At the DFT-r2SCAN level, the (11$\bar{2}$0) face of rhombohedral Ag$_{3}$NSeO$_{3}$ (R3c) shows an ionization energy of 5.40 eV.

At the DFT-r2SCAN level, the (11$\bar{1}$) face of monoclinic Ca$_{5}$Ge$_{2}$N$_{6}$ (C2/m) shows an ionization energy of 3.32 eV.

At the r2SCAN+rVV10 level, the (001) face of tetragonal aluminum thiophosphate (AlPS$_{4}$) (P$\bar{4}$2c) shows an ionization energy of 6.49 eV.

At the r2SCAN+rVV10 level, the (102) face of tetragonal ordered In$_{0.5}$Ga$_{0.5}$N (I$\bar{4}$2d) shows an ionization energy of 5.61 eV.

At the r2SCAN+rVV10 level, the (0001) face of trigonal gallium selenide (GaSe) (P$\bar{3}$m1) shows an ionization energy of 5.66 eV. As measured, GaSe (P-6m2) has an ionisation energy of 5.4 eV (ultraviolet photoemission in ultrahigh vacuum).

At the DFT-r2SCAN level, the (010) face of orthorhombic MgAl$_{2}$Ti$_{3}$O$_{10}$ (Amm2) shows an ionization energy of 6.47 eV.

At the r2SCAN+U level, the (112) face of monoclinic Y$_{2}$NiGeO$_{6}$ (P2$_{1}$/c) shows an ionization energy of 6.34 eV.

At the r2SCAN+rVV10 level, the (110) surface of zinc-blende InSb (F-43m) shows an ionization energy of 4.73 eV. In the lab, it shows an ionisation energy of 4.77 eV (single crystal, (110) face, 300 K, p-type, 5e14 cm-3, photoelectric emission).

At the r2SCAN+rVV10 level, the (11$\bar{2}$0) face of trigonal AlSb$_{3}$ (P3m1) shows an ionization energy of 4.61 eV.

According to r2SCAN+rVV10, the (121) face of orthorhombic Na$_{3}$AgTe$_{2}$ (Ibam) has an ionization energy of 4.27 eV.

At the DFT-r2SCAN level, the (0001) surface of Na3TaNb2O6 (P63/mmc) shows an ionization energy of 2.52 eV.

According to r2SCAN+rVV10, the (0001) face of hexagonal MoN$_{2}$H$_{2}$ (P6$_{3}$/mmc) has an ionization energy of 3.14 eV.